First-principles data

When trigonal Pt₃S₂Se₄ [P3m1] (cell parameters taken from Sn₃S₂Se₄) is calculated with HSEsol+SOC, the calculated lowest direct bandgap is 1.181 eV.

We ran HSE06 on rhombohedral As₄Ga₃In₂P [R3m] and found that its calculated lowest direct bandgap is 0.766 eV and its mh* (harmonic average over directions) is 0.141 m₀.

We ran PBEsol on triclinic Ag₂AsO₆V [P1̄] and found that its calculated lowest direct bandgap is 1.267 eV.

We ran PBEsol on MgLuCuP2 [P3m1] (remark: doubtful: the gap is so narrow that the bands may be crossed or inverted) and found that its calculated lowest direct bandgap is 1.243 eV.

We ran r2SCANh on ZrTiSi2O8 [C222] and found that its calculated lowest direct bandgap is 3.597 eV.

When tetragonal CdGe₂MgP₄ [I4̄] (cell parameters taken from MgCdSi₂P₄) is calculated with SCAN, the calculated lowest direct bandgap is 1.589 eV.

When rhombohedral Al₅As₃Ga₂P₄ [R3m] is calculated with PBEsol, the calculated lowest direct bandgap is 1.333 eV.

We ran GW (G₀W₀@PBEsol) on rhombohedral SSe₄Zn₅ [R3m] (+1.2% isotropic strain within the (112̄0) plane) and found that its calculated lowest direct bandgap is 2.302 eV. As measured, ZnS0.2Se0.8 (P63mc) has a band gap of 2.84 eV (nanostructure, UV-vis absorption edge).

We ran HSE06 on monoclinic As₂BiCd₂SbSn₂ [C2] (P = 2 GPa) and found that its calculated lowest direct bandgap is 0.186 eV.

When tetragonal MgO₂Zn [I4₁/amd] (P = 7.5 GPa) is calculated with GLLB-SC, the calculated lowest direct bandgap is 5.223 eV. Experimentally, MgO2Zn (alloy, P63mc) has a band gap of 4.5 eV (film).

When monoclinic AlF₂O₆ScSe₂ [Pm] is calculated with DSH, the calculated lowest direct bandgap is 7.001 eV.

When trigonal Ba₂H₆Mg [P3̄m1] is calculated with PBEsol, the calculated lowest direct bandgap is 2.780 eV.

We ran HSE12 on tetragonal Ba₃S₇Ti₂ [I4/mmm] and found that its calculated lowest direct bandgap is 1.074 eV.

When rhombohedral La₂O₆PdZn [R3̄] is calculated with r2SCAN+rVV10, the calculated lowest direct bandgap is 1.824 eV.

We ran PBEsol on rhombohedral F₆PdSn [R3̄m] (remark: doubtful) and found that its calculated lowest direct bandgap is 1.252 eV.

We ran AM05 on SrZrPb2O7 [C2] and found that its calculated lowest direct bandgap is 0.890 eV.

We ran evGW0@PBEsol on rhombohedral CdPbSTe [R3m] and found that its calculated lowest direct bandgap is 1.897 eV.

When monoclinic ClHK₂O [P2₁/m] is calculated with sX-LDA, the calculated lowest direct bandgap is 5.050 eV.

When monoclinic BiCl₂SbTe₂ [Pm] is calculated with vdW-DF3-opt2, the calculated lowest direct bandgap is 0.993 eV.

We ran LDA on Al5P3Sb2 [R3m] and found that its calculated lowest direct bandgap is 0.517 eV.

We ran HSE06 on monoclinic Al₂Au₂S₃Se [Cm] and found that its calculated lowest direct bandgap is 3.196 eV.

When monoclinic AgGaO₈Se₂ [C2/m] (-1% isotropic strain within the (001) plane) is calculated with HSEsol, the calculated lowest direct bandgap is 3.392 eV.

We ran r2SCAN+rVV10 on orthorhombic Mg₅SSe₄ [Immm] (uniaxial strain ε = +2.4% along [010]) and found that its calculated lowest direct bandgap is 2.550 eV.

We ran HSE06 on In3TaS4 [I-43m] and found that its calculated lowest direct bandgap is 2.833 eV.

When rhombohedral Cd₅Te₆Zn [R3] is calculated with r2SCAN, the calculated lowest direct bandgap is 1.256 eV.

We ran PBEsol on hexagonal InLaO₃ [P6₃/mmc] (uniaxial strain ε = -3% along [112̄0]) and found that its calculated lowest direct bandgap is 2.464 eV.

When orthorhombic Be₄SeTe₃ [Amm2] (+3% biaxial strain parallel to (010), zero out-of-plane strain) is calculated with AM05, the calculated lowest direct bandgap is 1.817 eV.

We ran DD-RSH-CAM+SOC on Mg2ThS4 [Cmmm] and found that its calculated lowest direct bandgap is 3.625 eV.

We ran optB88-vdW on trigonal CsHNaP [P3m1] (P = 1 GPa) and found that its calculated lowest direct bandgap is 1.516 eV.

We ran optB86b-vdW on trigonal AsGaSr [P3m1] (cell parameters taken from SrGaSb) and found that its calculated lowest direct bandgap is 0.801 eV.

When tetragonal scheelite BiO₄V (-3% isotropic strain within the (110) plane) is calculated with HISS, the calculated lowest direct bandgap is 3.669 eV.

When tetragonal PbS₂ [I4/mcm] is calculated with HSE06, the calculated lowest direct bandgap is 1.406 eV.